Computed values

Measurements on unstrained Al2O3 (phase not stated) find a refractive index of 1.7 (powder, filler pigment). Within G0W0+BSE, Al$_{2}$O$_{3}$ in No. 12 (using the Ga$_{2}$O$_{3}$ cell parameters) is found to have a refractive index at 589 nm with excitons of 1.728. AlKSeS in No. 5 was studied in HSE06+BSE, where its refractive index at 589 nm with excitons equals 2.098. Within G0W0+BSE, ordered Mg$_{0.75}$Zn$_{0.25}$O in No. 65 ((001) in-plane biaxial strain of +1%) is found to have a refractive index at 589 nm with excitons of 1.852. Within HSE06+BSE, ZnBeS$_{2}$ in No. 26 is found to have a refractive index at 589 nm with excitons of 2.552. AlAcSrO$_{4}$ in No. 107 was studied in HSE06+BSE, where its refractive index at 589 nm with excitons equals 2.085. In experiments on unstrained Y2Si2O7 (phase not stated), the refractive index is 1.731 (at 589 nm, least principal value). Within HSE06+BSE, Y2Si2O7 in C2/m (on the lattice of Sc2Si2O7) is found to have a refractive index at 589 nm with excitons of 1.863. As measured, unstrained ZnS (F-43m) has a refractive index of 2.37 (at 589 nm). Within HSE06+BSE, zinc-blende ZnS (-3% axial strain along [001] at fixed cross-section) is found to have a refractive index at 589 nm with excitons of 2.631. Within HSE06+BSE, Al5BN6 in P31m (+3% uniaxial strain along [0001]) is found to have a refractive index at 589 nm with excitons of 2.175. In experiments on unstrained ZrO2 (baddeleyite, P21/c), the refractive index is 2.2 (at 589 nm). monoclinic ZrO$_{2}$ in No. 14 (uniaxial strain ε = -2.4% along [010]) was studied in G0W0+BSE, where its refractive index at 589 nm with excitons equals 2.252. rhombohedral GaLaO$_{3}$ (uniaxial strain ε = +1.2% along [1-100]) was studied in HSE06+BSE, where its refractive index at 589 nm with excitons equals 2.186. HfBa$_{2}$O$_{4}$ in No. 139 (using the Ba$_{2}$GeO$_{4}$ cell parameters) was studied in HSE06+BSE, where its refractive index at 589 nm with excitons equals 2.106. BeZnTe2 in P3m1 (-1.5% biaxial strain in the (0001) plane) was studied in HSE06+BSE, where its refractive index at 589 nm with excitons equals 3.115. CaLu2SnO6 in R3 was studied in HSE06+BSE, where its refractive index at 589 nm with excitons equals 2.041. In the lab, unstrained SrO (rock-salt, Fm-3m) shows a refractive index of 1.87 (at 589 nm). rock-salt SrO (uniaxial strain ε = -1.6% along [111]) was studied in HSE06+BSE, where its refractive index at 589 nm with excitons equals 2.078. ordered Sc$_{0.5}$Ga$_{0.5}$N in No. 160 was studied in HSE06+BSE, where its refractive index at 589 nm with excitons equals 2.579. FrKI2 in R-3m (-3% biaxial strain in the (0001) plane) was studied in HSE06+BSE, where its refractive index at 589 nm with excitons equals 1.955.